[r2SCAN] Al2(P2O6)(O2) [P-1]: calculated bandgap energy = 3.76 eV; vs expt.: Al2(P2O6)(O2) (phase not stated): optical gap = 8.1 eV
[r²SCAN+rVV10] MnSe2 (manganese selenide) [Pnnm]: calculated bandgap energy = 0.00 eV
[r2SCAN] Pa-Ni-Ag compound PaNiAg4 [P4/nmm]: calculated bandgap energy = 0.00 eV
[HSE06] LiSr3MoO6 [C2/c]: calculated bandgap energy = 1.37 eV
[HSE06] K2TlBi2F10 (potassium thallium bismuth fluoride) [P4/mbm]: calculated bandgap energy = 2.39 eV
[HSE06] Sb2Se2S [R-3m]: calculated bandgap energy = 0.31 eV; vs expt.: Sb2Se2S (alloy, Pnma): band gap = 1.25 eV (nanostructure, optical absorption)
[r²SCAN+rVV10] Al2Te2S [R-3m]: calculated bandgap energy = 0.00 eV
[r2SCAN] Sc4CS3 [I4/mmm]: calculated bandgap energy = 0.00 eV
[HSE06] Cu3In2Ga3P2S6 [I-42m]: calculated bandgap energy = 1.77 eV
[r²SCAN+rVV10] HfRuTe4 (hafnium ruthenium telluride) [P21/m]: calculated bandgap energy = 0.00 eV
[HSE06] K6CdP2Te [R-3m]: calculated bandgap energy = 1.67 eV
[r²SCAN+U] FeAlRh2O6 [P-6m2]: calculated bandgap energy = 1.06 eV
[HSE06] MgBO2F [Pbca]: calculated bandgap energy = 8.81 eV
[r2SCAN] Co2Hf2NbN5 (cobalt hafnium niobium nitride) [C2/m]: calculated bandgap energy = 0.32 eV
[HSE06] KNaNb2O4 (potassium sodium niobium oxide) [P-3m1]: calculated bandgap energy = 2.12 eV
[r2SCAN] BaHfWO6 (barium hafnium tungsten oxide) [Pc]: calculated bandgap energy = 4.11 eV